First-principles data

[PBEsol] ordered TaAs₀.₅P₀.₅ [Imm2, No. 44] (remark: doubtful: it includes the strain energy of another functional's geometry): ΔH_f = -0.80 eV/atom
[SevenNet-0 (machine-learned potential)] hexagonal magnesium diboride: ΔH_f = -0.15 eV/atom [expt.: formation enthalpy = -55.66 kJ/mol (calorimetry)]
[r2SCAN] ordered Mg₀.₂₅Hg₀.₅Zn₀.₂₅S [Pmm2, No. 25] (remark: doubtful: it includes the strain energy of another functional's geometry): ΔH_f = -0.78 eV/atom
[SevenNet-l3i5+D3(BJ) (machine-learned potential)] wolframite indium niobate: ΔH_f = -2.21 eV/atom
[MACE-MPA-0 (machine-learned potential)] Zr₃Zn [P6₃/mmc, No. 194]: ΔH_f = -0.11 eV/atom
[PBE] LuScTa₂O₈ [Cm, No. 8]: ΔH_f = -3.19 eV/atom
[PBEsol] β-copper(I) tetraiodomercurate(II): ΔH_f = -0.38 eV/atom
[r2SCAN+D3(BJ)] ordered WAsI₀.₇₅Br₀.₂₅ [Pm, No. 6]: ΔH_f = 0.10 eV/atom